Simulation summary

Q: What does DFT-PBE give for B6Nb3Ni20 [Fm-3m]?
A: The magnetization M is 0.00 μB per atom.

Task: estimate the GFN1-xTB (tight binding) result for HfN5Ti4 [Immm].
Answer: cell volume per atom 9.3 Å³/atom

Q: What does optB88-vdW give for delta′-niobium(III) nitride?
A: The elastic-constant Debye temperature TD is 690.7 K.
Experimentally, NbN (hexagonal epsilon-NbN, P63/mmc) has a Debye temperature of 738 K (ceramic, 300 K, from elastic constants, ultrasonic interferometry).

Task: estimate the PET-MAD-S 1.6 (machine-learned potential) result for FGaHfP2 [P-6m2].
Answer: ΔEf -1.12 eV atom⁻¹